- PbSnSe2 [R-3m]: r2SCAN+rVV10 volume per atom 28 Å3/atom
- ZrAsTe [Immm]: r2SCAN+rVV10 volume per atom 24 Å3/atom
- Sc2SnI2 [R-3m]: r2SCAN volume per atom 32 Å3/atom
- Er2FeGe4 [Amm2]: r2SCAN+rVV10 volume per atom 19 Å3/atom
- LiTiGa6 [P4/mmm]: r2SCAN volume per atom 15 Å3/atom
- Sc6Al2O [Fm-3m]: r2SCAN volume per atom 19 Å3/atom
- 2H-AgCoO2 [P63/mmc]: r2SCAN+rVV10 volume per atom 11 Å3/atom
- BeAl2O4 [Pnma]: r2SCAN+rVV10 volume per atom 8 Å3/atom; vs experiment: volume 8.16 Å³/atom (diffraction)
- CaGa2GeN4 [I-42m]: r2SCAN volume per atom 12 Å3/atom
- NbW2B4 [Immm]: r2SCAN volume per atom 10 Å3/atom
- Na3Sr2SbO6 [C2/m]: PBE0 volume per atom 15 Å3/atom
- Hg2SeS [P3221]: r2SCAN volume per atom 27 Å3/atom